Crystal	Space group	Theory	Mean atomic volume [Å3/atom]	expt.
monteponite (CdO)	-	DFT (PBEsol)	13.0	volume = 12.95 Å³/atom (diffraction)
YLu2Sc3Pd6	Immm	HSE12s	19.5	-